LiF2H [R-3m, no. 166], biaxially strained by -2% in the (0001) plane by GW (G0W0 from PBE) => computed smallest direct gap 12.72 eV
RuFe3C4 [R3] by DFT (PBE) => computed smallest direct gap 0.497 eV
InP, biaxially strained by -1.5% in the (001) plane by GW (G0W0 from PBE) => computed smallest direct gap 1.238 eV [experimental value: unstrained InP (zincblende, F-43m): band gap = 1.29 eV (300 K)]
MgAlPO5 [P21/c] by hybrid DFT (HSE06) => computed smallest direct gap 7.058 eV
Mo2SeTe3 [P3m1], +2% uniaxial strain along [0001] by GW (G0W0 from PBE) => computed smallest direct gap 1.059 eV
SnGeBi2Te5 [R3m] by rSCAN => computed smallest direct gap 0.159 eV
galena (PbS) [Fm-3m, no. 225] by DFT (PBE) => computed smallest direct gap 0.301 eV [experimental value: smallest direct gap = 0.41 eV (rocksalt, 300 K, direct)]
orthorhombic tridymite (SiO2) [C2221], +1.5% uniaxial strain along [100] by HSE06@PBE => computed smallest direct gap 7.322 eV [experimental value: unstrained SiO2 (P42/mnm): optical gap = 8.75 eV (single crystal, 290 K, optical absorption threshold)]
Ag2TaNbO6 [R3, no. 146] by DFT (PBEsol) => computed smallest direct gap 1.710 eV
Cs2SnGeCl6 [P4/m, no. 83] by PBE0@PBE => computed smallest direct gap 1.879 eV
Mg2HfGeO6 [R3, no. 146] by SCAN => computed smallest direct gap 4.916 eV
Cd6S5Se [Cm, no. 8], biaxially strained by +2% in the (001) plane by HSE06@PBE => computed smallest direct gap 1.840 eV
HfGe2SiO8 [Cmmm], +1.2% uniaxial strain along [010] by HSE06@PBE => computed smallest direct gap 4.147 eV
A-type Y2O3, at 5 GPa by GW (G0W0 from PBE) => computed smallest direct gap 6.046 eV [experimental value: Y2O3 (Ia-3) at ambient pressure: optical gap = 5.61 eV (polycrystal, Tauc analysis of the UV absorption edge)]
MgCd2SeTe2 [Cm, no. 8], under uniaxial strain of +1.5% in the [010] direction by HSE06@PBE => computed smallest direct gap 1.858 eV
TiSi2O6 [C2, no. 5], at 10 GPa by DFT (PBE) => computed smallest direct gap 4.481 eV
AlGa3Sb4 [P-43m, no. 215], under uniaxial strain of -1.2% in the [111] direction by DFT (PBE) (remark: doubtful: the gap is so narrow that the bands may be crossed or inverted) => computed smallest direct gap 0.077 eV
HfSiN2O [Cm] by hybrid DFT (HSE06) => computed smallest direct gap 4.443 eV
W2S3Se [Cm], at 4 GPa by DFT-LDA => computed smallest direct gap 1.484 eV
As2SiO5 [Cmc21, no. 36] by AM05 (remark: doubtful: it relaxed to a cell whose proportions differ from the given one's by over 8%) => computed smallest direct gap 3.192 eV
RbAgBr2 [P-3m1, no. 164] by DFT (PBEsol) => computed smallest direct gap 2.164 eV
BaTiO3 [Amm2], +3.6% biaxial strain in the (001) plane by GW (G0W0 from PBEsol) => computed smallest direct gap 3.866 eV [experimental value: unstrained BaTiO3 (P4mm): smallest direct gap = 3.05 eV (298 K, optical absorption)]
In2GaAlO6 [R3, no. 146], under uniaxial strain of -1.5% in the [1-100] direction by HSE06@PBE => computed smallest direct gap 3.813 eV
LaHfNO2 [Pmma, no. 51] by HSE06@PBE => computed smallest direct gap 2.499 eV [experimental value: LaHfNO2 (Pnma): band gap = 3.35 eV]